[PBE+D3] Bi₃FeMo₂O₁₂ (C2/c, monoclinic) (remark: D3 may have made this false): a-axis length = 16.938 Å, b = 11.700 Å, cell parameter along the c axis = 5.294 Å, unit-cell angle β = 107.70 °
[r²SCANh] calcite-type GaBO3 (R-3c), on the r2SCAN structure: calculated minimum vertical gap between the valence and conduction bands = 6.02 eV
[LAK] L12 LuPt₃: formation energy per atom = -1.1 eV per atom
[vdW-DF3-opt2] lacunar spinel GaV₄Se₈ (F4̄3m, cubic): μ_spin(V) = 1.15 μ_B
[GGA-PBEsol] 2H-WSe2 (P63/mmc) (remark: the highest polar mode's): zone-center TO phonon frequency = 305 cm-1
[revTPSS] B₆O (R3̄m, rhombohedral): effective isotropic shear modulus μ = 207 GPa, E_iso = 479 GPa, aggregate Poisson's ratio = 0.154, c11 = 588 GPa, c12 = 127 GPa, c13 = 51.1 GPa [experiment: shear modulus 204 GPa (isotropic average), Young's modulus 484 GPa (polycrystal, 99% dense, pulse-echo ultrasound)]
[B3LYP] rock-salt CeN: formation energy per atom = -1.6 eV per atom [experiment: formation enthalpy -326.4 kJ/mol, or -1.691 eV/atom (cubic, 298 K)]
[LAK] Y₃Al₅O₁₂ garnet: longitudinal sound speed cl = 8.70 km/s, shear wave velocity = 5.06 km/s, Debye temperature TD = 751 K [experiment: longitudinal speed of sound 8.6 km/s (garnet, single crystal), transverse speed of sound 4.94 km/s (garnet, 298 K, zero-pressure intercept of fit to high-pressure data, sideband fluorescence), Debye temperature 750 K (single crystal)]
[optB88-vdW] CaCu5-type LaNi₅ (P6/mmm, hexagonal): effective isotropic shear modulus μ = 57.0 GPa, E_iso = 151 GPa, aggregate Poisson's ratio = 0.320, c11 = 205 GPa, c12 = 113 GPa, c13 = 91.0 GPa [experiment: shear modulus 55.5 GPa (single crystal), Young's modulus 162.8 GPa (0 K, resonant ultrasound), Poisson's ratio 0.31 (ultrasound), C11 190 GPa (hexagonal), C12 96.9 GPa (hexagonal), C13 84.8 GPa (hexagonal)]
[RPBE] rock-salt VN (Fm-3m): longitudinal sound speed cl = 8.70 km/s, shear wave velocity = 4.88 km/s, Debye temperature TD = 776 K [experiment: Debye temperature 420 K (B1, calorimetric, computed per mole of metal atoms only, low-temperature specific heat)]
[GGA-PBEsol] wurtzite BeO (remark: the highest polar mode's): zone-center TO phonon frequency = 730 cm-1 [experiment: zone-centre TO phonon 684 cm⁻¹ (wurtzite, single crystal, A1)]
[HSE06] Cs2HgCl4 (Pnma): formation energy per atom = -1.6 eV per atom